Computed values

When the (100) surface of Na2Mn2GaTe5 (C2) is calculated with DFT (r2SCAN), the workfunction is 5.14 eV.
We ran DFT (r2SCAN) on YZn2MoO6 (P-1) and found that its net spin moment is 0.00 μB per atom.
We ran r2SCAN+rVV10 on CsPbVSe4 (Pnma) and found that its atomic volume is 32.0 Å³ per atom.
We ran r2SCAN+rVV10 on In4As2S3 (P3m1) and found that its theoretical density is 5.01 g cm⁻³, its energy above the convex hull of competing phases is 97 meV per atom, its cohesive energy is 3.37 eV atom⁻¹ and its density of states at the Fermi level is 0.09 per eV per atom.
When PdCrSe3 (R-3) is calculated with r2SCAN+rVV10, the theoretical density is 6.47 g cm⁻³, the cohesive energy is 3.80 eV atom⁻¹ and the density of states at the Fermi level is 0.431 per eV per atom.
When Al3Sn2F17 (C2/m) is calculated with DFT (r2SCAN), the E_form is -3.24 eV atom⁻¹.
We ran DFT (r2SCAN) on ZrNb2O5 (P-1) (remark: the magnetic order is undecided) and found that its max. atomic moment is 0.15 μ_B and its saturation magnetisation μ_0M_s is 0.02 T.
We ran r2SCAN+U on Cu2NiHfO6 (R3) and found that its theoretical density is 7.42 g cm⁻³ and its energy above the convex hull of competing phases is 151 meV per atom.
When Ni2CuC2 (P-3m1) is calculated with DFT (r2SCAN) (remark: the magnetic order is undecided), the max. atomic moment is 0.59 μ_B, the saturation magnetisation μ_0M_s is 0.27 T, the absolute spin polarisation at the Fermi level is 46 % and the energy gain of the FM state over the most stable alternative spin configuration is 1 meV per magnetic atom.
We ran DFT (r2SCAN) on AgHf2O3(BO3) (P321) and found that its net spin moment is 0.00 μB per atom.
We ran DFT (r2SCAN) on baddeleyite-type scandium oxide fluoride and found that its E_form is -4.09 eV atom⁻¹.
When La2GeTe4 (P21/m) is calculated with r2SCAN+rVV10, the E_form is -1.30 eV atom⁻¹.
We ran DFT (r2SCAN) on ZrNbFe3Ga (P-3m1) and found that its net spin moment is 0.00 μB per atom.
When Pt3AgO (P2/m) is calculated with DFT (r2SCAN), the E_form is -0.19 eV atom⁻¹.
We ran DFT (r2SCAN) on the LiBa3RuNb4O15 (100) surface (P-1) and found that its E_surf is 0.82 J/m^2.
When AsF3 (trifluoroarsine) (Pnma) is calculated with r2SCAN+rVV10, the net spin moment is 0.00 μB per atom.
We ran r2SCAN+U on ZnMn3O4 (P-43m) and found that its atomic volume is 12.9 Å³ per atom.
When Sc4Mn (C2/m) (double counting: fixed, bands: r2scan, kelvin: 600) is calculated with r2SCAN+DMFT at 600 K with a fixed double counting, the share of the density of states projected onto magnetic ions at the poorer gap edge in dynamical mean-field theory (0 if there is no gap or a wide band sets it) is 0.00 %.
When Ni2SnTe3 (Pc) is calculated with r2SCAN+rVV10, the E_form is -0.21 eV atom⁻¹.
When the ordered CdTe0.875Se0.125 (100) surface (F-43m) is calculated with r2SCAN+rVV10, the E_surf is 0.45 J/m^2.
We ran RPBE against the same mixture relaxed again on SrCaTiO4 (P4/nmm) (compare: mixture) and found that its RPBE energy relative to the mixture of competing phases is 27 meV per atom.
We ran r2SCAN+rVV10 on BaIn2Sn2As2 (R-3m) and found that its theoretical density is 5.72 g cm⁻³, its energy above the convex hull of competing phases is 21 meV per atom, its cohesive energy is 3.49 eV atom⁻¹ and its density of states at the Fermi level is 0.01 per eV per atom.
When Au2AgGa (Pmc21) is calculated with DFT (PBEsol), the theoretical density is 13.79 g cm⁻³ and the density of states at the Fermi level is 0.25 per eV per atom.
We ran DFT (r2SCAN) on Y2UFe6Ru3B6 (R-3m) and found that its bulk elastic modulus is 151 GPa.
When Fe2PdS4 (P-1) is calculated with r2SCAN+rVV10, the max. atomic moment is 3.07 μ_B and the saturation magnetisation μ_0M_s is 0.00 T.
When Ag2Bi2O3 (C2) is calculated with r2SCAN+rVV10, the theoretical density is 9.28 g cm⁻³, the energy above the convex hull of competing phases is 80 meV per atom and the cohesive energy is 3.74 eV atom⁻¹.
We ran DFT (r2SCAN) on CaCSbF (C2/m) and found that its atomic volume is 19.5 Å³ per atom.
When Gd3In5O12 (P31m) is calculated with DFT (r2SCAN) (remark: the magnetic order is undecided), the net spin moment is 0.35 μB per atom.
When Cs2SiAs2 (Ibam) is calculated with DFT (r2SCAN), the atomic volume is 36.2 Å³ per atom. When Cs2SiAs2 (Ibam) is measured, the volume is 35.06 Å³/atom (diffraction).
When Sr2RuIO6 (P-1) is calculated with DFT (r2SCAN), the computed bandgap energy is 0.36 eV.
We ran DFT (r2SCAN) on the (10-1) surface of Ag3F8 (P21/c) and found that its E_surf is 0.24 J/m^2.
When GeMoO4 (P-1) is calculated with DFT (r2SCAN), the shear modulus of elasticity is 140 GPa and the modulus of elasticity in tension is 353 GPa.